Simulation summary

Crystal, Space group, System, Method, Result, measured
trigonal NiSn2, P-3m1, -, GGA-PBEsol, single-crystal elastic constant C13 63.22 GPa; single-crystal elastic constant C33 146.3 GPa; single-crystal elastic constant C44 35.25 GPa; νH 0.347; longitudinal sound speed in the polycrystalline material 3.695 km s⁻¹; isotropic aggregate VS 1.789 km s⁻¹, -
NiCuAl2, P4/mmm, -, GGA-PBEsol, single-crystal elastic constant C13 132.0 GPa; single-crystal elastic constant C33 182.6 GPa; single-crystal elastic constant C44 117.7 GPa; νH 0.302; longitudinal sound speed in the polycrystalline material 6.401 km s⁻¹; isotropic aggregate VS 3.411 km s⁻¹, -
berndtite (SnS2), P-3m1, -1% (0001) biaxial strain, PBE+D3(BJ), single-crystal elastic constant C13 13.94 GPa; single-crystal elastic constant C33 31.53 GPa; single-crystal elastic constant C44 10.42 GPa; strain energy 2.307 meV/atom; mean in-plane stress σ∥ (positive = tensile) -1.475 GPa; νH 0.243, "unstrained SnS2 (2H (also labelled 1T), trigonal berndtite, P-3m1): C33 = 39 GPa (single crystal, 295 K, rho*v_L^2 from time-domain Brillouin scattering velocity)"
α-Zr, -, pressure: 3 GPa, GGA-PBEsol, single-crystal elastic constant C13 82.27 GPa; single-crystal elastic constant C33 186.3 GPa; single-crystal elastic constant C44 20.72 GPa; νH 0.373; longitudinal sound speed in the polycrystalline material 4.620 km s⁻¹; isotropic aggregate VS 2.079 km s⁻¹, "Zr (P63/mmc) at ambient pressure: C13 = 65.3 GPa (single crystal, ultrasonic), C33 = 164.8 GPa (single crystal, ultrasonic), C44 = 33.4 GPa (single crystal), transverse speed of sound = 2.361 km/s (polycrystal, ultrasonic interferometry); Zr (hcp, P63/mmc) at ambient pressure: Poisson's ratio = 0.33 (polycrystal, 97.6% purity, textured); Zr (hexagonal, P63/mmc) at ambient pressure: longitudinal speed of sound = 4650 m/s (298 K)"
rhombohedral TaHfC2, R-3m, -, GGA-PBEsol, single-crystal elastic constant C13 175.5 GPa; single-crystal elastic constant C33 552.1 GPa; single-crystal elastic constant C44 247.4 GPa; νH 0.205; longitudinal sound speed in the polycrystalline material 6.568 km s⁻¹; isotropic aggregate VS 4.002 km s⁻¹, -
trigonal ScInGaN3, P3m1, -, GGA-PBEsol, single-crystal elastic constant C13 101.0 GPa; single-crystal elastic constant C33 398.2 GPa; single-crystal elastic constant C44 94.89 GPa; νH 0.278; longitudinal sound speed in the polycrystalline material 7.120 km s⁻¹; isotropic aggregate VS 3.948 km s⁻¹, -
tetragonal BaAgSF, P4/nmm, -, GGA-PBEsol, single-crystal elastic constant C13 47.78 GPa; single-crystal elastic constant C33 78.36 GPa; single-crystal elastic constant C44 34.68 GPa; νH 0.300; longitudinal sound speed in the polycrystalline material 4.049 km s⁻¹; isotropic aggregate VS 2.166 km s⁻¹, -
gamma-TiCu, -, -, GGA-PBEsol, single-crystal elastic constant C13 118.0 GPa; single-crystal elastic constant C33 208.5 GPa; single-crystal elastic constant C44 95.51 GPa; νH 0.297; longitudinal sound speed in the polycrystalline material 5.949 km s⁻¹; isotropic aggregate VS 3.195 km s⁻¹, TiCu (amorphous): Poisson's ratio = 0.36 (293 K)